We ran r²SCAN on the (100) surface of Mg4Al3Ru(HPO4)4(PO4)4·8H2O (space group P1) (remark: may be polar) and found that its surface energy per unit area is 0.7 J/m². When CaPd<sub>3</sub>Sn<sub>2</sub> (space group C2/m, no. 12) is calculated with r²SCAN, the enthalpy of formation is -0.7 eV/atom. When an interstitial Ni atom (Ni<sub>i</sub>) in ReTe<sub>2</sub> (space group P-1, no. 2) is calculated with the study of a defect (r2SCAN+rVV10, against HSE06's band edges), the defect formation energy (DFE) with E<sub>F</sub> at the center of the band gap, under defect-favoring growth conditions is 1.35 eV and the ΔE<sub>f</sub> of the interstitial (E<sub>F</sub> at mid-gap, μ of the pure element) is 0.86 eV. When SmSbO<sub>4</sub> (space group P2<sub>1</sub>/c, no. 14) is calculated with HSE06 (remark: 4f levels left out), the theoretical E<sub>g</sub>^dir is 4.23 eV and the theoretical band-gap energy (incl. SOC) is 4.20 eV. When the (11-20) surface of Hf6NiSb2 (space group P-62m) (no spin) is calculated with GGA-PBEsol, the surface energy per unit area is 1.8 J/m². We ran r²SCAN on ordered In<sub>0.75</sub>Al<sub>0.25</sub>N (space group Pmn2<sub>1</sub>, no. 31) and found that its volume per atom is 14 Å³/atom. We ran r²SCAN on NiGe<sub>2</sub> (space group Cmce, no. 64) and found that its average formation energy E<sub>f</sub> for a vacancy set is 0.49 eV. We ran r²SCAN on Er<sub>2</sub>Zr<sub>3</sub>Sn<sub>4</sub> (space group P2<sub>1</sub>/c, no. 14) (remark: 4f moments left out) and found that its magnetization M is 0.0 μB/atom. We ran r2SCAN+rVV10 on KBaPSe4 (space group Pnma) and found that its shear modulus μ is 9 GPa and its modulus of elasticity in tension is 23 GPa. When a (110) slab of ordered SnSe<sub>0.75</sub>S<sub>0.25</sub> (space group Pmn2<sub>1</sub>, no. 31) is calculated with r²SCAN, the surface energy per unit area is 0.1 J/m². We ran r2SCAN+rVV10 on Ca2MgSi2O7 (space group P-421m) and found that its shear modulus μ is 43 GPa and its modulus of elasticity in tension is 112 GPa. We ran r²SCAN on a (100) slab of La<sub>2</sub>MgAl<sub>7</sub> (space group P-4m2, no. 115) and found that its surface energy per unit area is 1.0 J/m². When Hf<sub>2</sub>Sn (space group Pnma, no. 62) is calculated with r²SCAN, the enthalpy of formation is -0.4 eV/atom. When the (111) surface of C15 Laves phase BaPd2 (space group Fd-3m) is calculated with r²SCAN, the electron work function is 2.2 eV. We ran r²SCAN on a neutral Mg vacancy (V<sub>Mg</sub>) in ordered Mg<sub>0.5</sub>Cd<sub>0.5</sub>Se (space group Pna2<sub>1</sub>, no. 33) (in the magnesium-rich limit) and found that its formation energy E<sub>f</sub> is 5.4 eV. We ran the study of doping limits (r2SCAN+rVV10, against HSE06's band edges) on magnesite (MgCO3) (space group R-3c) and found that its p-type Fermi-level pinning energy above the valence-band maximum is 0.28 eV and its n-type pinning energy below the CBM is 1.79 eV. When InSe (space group I4/mmm) is calculated with r²SCAN, the enthalpy of formation is -0.6 eV/atom. When InSe (phase not stated) is measured, the formation enthalpy is -28.2 kcal/mol (298 K, combustion calorimetry). When Nd<sub>2</sub>Zn<sub>15</sub>Ge<sub>2</sub> (space group R-3m, no. 166) is calculated with r²SCAN, the volume per atom is 16 Å³/atom. In the lab, Nd2Zn15Ge2 (R-3m) shows a volume of 16.53 Å³/atom (diffraction). We ran r2SCAN+rVV10 on Cs<sub>2</sub>GeCl<sub>6</sub> (space group Fm-3m, no. 225) and found that its ρ is 3.50 g/cc, its E<sub>compound</sub> − E<sub>competing</sub> phases is -62 meV atom⁻¹ and its atomisation energy per atom is 3.24 eV/atom. Experiment gives Cs2GeCl6 (Fm-3m) a density of 3.45 g/cm³ ((NH4)2PtCl6 type, single crystal). When foordite SnNb<sub>2</sub>O<sub>6</sub> (pH: 7) is calculated with a Pourbaix diagram (r2SCAN, with tabulated energies of ions and oxides), the ΔG<sub>pbx</sub> (pH 7, 1.23 V) is 0.23 eV/atom, the atomic fraction lost to dissolution or gas evolution at pH 7 and 1.23 V (excluding O and H) is 0.00 % and the PBR based on oxygen-containing solid products (pH 7, 1.23 V) is 1.0. When MgFeCrO<sub>4</sub> (space group Imma, no. 74) is calculated with r2SCAN+U, the magnetization M is 0.3 μB/atom. When CuMg2AlSe4 (space group Pmn21) is calculated with r2SCAN+rVV10, the shear modulus μ is 21 GPa and the modulus of elasticity in tension is 56 GPa. When the (10-10) facet of hexagonal perovskite BaNiO3 is calculated with r2SCAN+U+rVV10, the semi-local DFT electron affinity (EA) is 2.45 eV and the semi-local DFT ionization potential (IP) is 4.40 eV. We ran BEEF-vdW, on RPBE's structures on a (211) slab of Hf<sub>3</sub>Si<sub>2</sub> (space group P4/mbm, no. 127) and found that its H adsorption energy (BEEF-vdW) is -1.10 eV. We ran r²SCAN on a (116) slab of Mn<sub>5</sub>Ga<sub>2</sub>Si (space group I4/mmm, no. 139) and found that its surface energy per unit area is 1.6 J/m². When Ba<sub>16</sub>Zr<sub>3</sub>Ti<sub>12</sub>MoO<sub>48</sub> (space group Cm, no. 8) is calculated with r²SCAN, the magnetization M is 0.0 μB/atom. We ran HSE06 on Ag2HgGeTe3S (space group Cm) and found that its theoretical band gap E<sub>g</sub> is 0.7 eV. When a Ta substitutional on Si (Ta<sub>Si</sub>) in wurtzite SiC is calculated with the study of a defect in HSE06 (on r2SCAN's structures), the HSE06 donor charge transition level below the conduction band minimum is 0.75 eV, the acceptor transition level of the defect above the valence band maximum (HSE06) is 3.05 eV and the ionisation energy of the defect's deepest level with respect to the nearer band edge (HSE06) is 0.75 eV. We ran r²SCAN on a neutral Al vacancy in Cr3AlC2 (space group P-6m2) and found that its M<sub>tot</sub>(with vacancy) − M<sub>tot</sub>(pristine) is 1.47 μB. We ran HSE06 on Ge<sub>2</sub>ON<sub>2</sub> (space group Cmc2<sub>1</sub>, no. 36) and found that its enthalpy of formation is -0.6 eV/atom. When Ba<sub>3</sub>AsP<sub>2</sub> (space group P-62m, no. 189) is calculated with r²SCAN, the r2SCAN electronic dielectric constant is 7.14. We ran the study of adsorption in the RPA (on RPBE's orbitals and structures) on a (001) slab of Pd<sub>4</sub>AuCd<sub>3</sub> (space group Pmmm, no. 47) and found that its RPA energy of H at the top site relative to its most stable non-top site is 0.23 eV.